Simulation summary

rhombohedral Ga₄AlAs₄Sb (space group R3m, no. 160)
functional: HSE06 hybrid DFT
volume: 24 Å³ per atom

orthorhombic NbW₃ (space group Immm, no. 71)
functional: HSE06 hybrid DFT
volume: 16 Å³ per atom

Sc4AlSeS2 (space group P2/m)
functional: r2SCAN meta-GGA
volume: 19 Å³ per atom

cubic CsLi₃Nb₄S₁₂ (space group Im3̄, no. 204)
functional: DFT (PBEsol)
volume: 19 Å³ per atom

orthorhombic HfTi₅Ga₆ (space group Immm, no. 71)
functional: r2SCAN meta-GGA
volume: 16 Å³ per atom

orthorhombic Nb₂VIr₅ (space group Amm2, no. 38)
functional: PET-OMat-S (machine-learned potential)
volume: 15 Å³ per atom

Ag5Sn (space group R32)
functional: HISS+SOC
volume: 18 Å³ per atom

cubic TiAs (space group P2₁3, no. 198)
functional: r2SCAN meta-GGA
volume: 16 Å³ per atom

orthorhombic LiSb₃O₄Cl₂ (space group Amm2, no. 38)
functional: SevenNet-0 (machine-learned potential)
volume: 17 Å³ per atom

orthorhombic Sc₂Cu₂Al₂InSn (space group Cmmm, no. 65)
functional: r2SCAN meta-GGA
volume: 18 Å³ per atom

tetragonal Ba₄As₂O (space group I4mm, no. 107)
functional: r2SCAN meta-GGA
volume: 33 Å³ per atom

AgGaSe2 (space group Pna21)
functional: r2SCAN meta-GGA
volume: 25 Å³ per atom
lab value: AgGaSe2 (I-42d): volume = 24.26 Å³/atom (diffraction)

tetragonal Ti₃Se₂ (space group I4/mmm, no. 139)
functional: rVV10
volume: 19 Å³ per atom

AgCuNiSn (space group R-3m)
functional: DFT (PBEsol)
volume: 15 Å³ per atom

tetragonal CaWO₄
functional: SOGGA
volume: 13 Å³ per atom
lab value: volume = 13.03 Å³/atom (diffraction)

trigonal Ti₃VC₂P₂ (space group P3m1, no. 156)
functional: r2SCAN meta-GGA
volume: 12 Å³ per atom

orthorhombic SiSO (space group I2₁2₁2₁, no. 24)
functional: HSE06 hybrid DFT
volume: 19 Å³ per atom

orthorhombic Ag₂HgBr₄ (space group Fmm2, no. 42)
functional: r2SCAN meta-GGA
volume: 32 Å³ per atom

tetragonal Cs₂GeCl₄Br₂ (space group I4/mmm, no. 139)
functional: SCAN
volume: 32 Å³ per atom

monoclinic CoNiCu₄ (space group Cm, no. 8)
functional: DFT (PBEsol)
volume: 11 Å³ per atom

tetragonal TiMn₂Cd (space group P4/mmm, no. 123)
functional: PET-OMat-S (machine-learned potential)
volume: 15 Å³ per atom

orthorhombic HfZr₃Ni₄Au₂ (space group Amm2, no. 38)
functional: PET-OMat-S (machine-learned potential)
volume: 16 Å³ per atom

Cu2Sn2As3Sb (space group C2)
functional: r2SCAN meta-GGA
volume: 25 Å³ per atom

NaHCl2 (space group C2/m)
functional: PET-OMAD-S (machine-learned potential)
volume: 23 Å³ per atom